BaAuInO₄ [C2/c] by r2SCAN meta-GGA → theoretical energy band gap 1.51 eV
Sr₂YCoO₅ [Pbcm] by r2SCAN+U → theoretical energy band gap 1.55 eV
KBa₂Mn₂As₃ [Cmcm] by r2SCAN meta-GGA → theoretical energy band gap 0.95 eV
NiSb₂O₆ (nickel antimonate) [P4₂/mnm] by r2SCAN+U → theoretical energy band gap 1.94 eV; vs measured: NiSb2O6 (tetragonal trirutile, P42/mnm): band gap = 3.2 eV (powder, nanostructure, UV-vis absorption)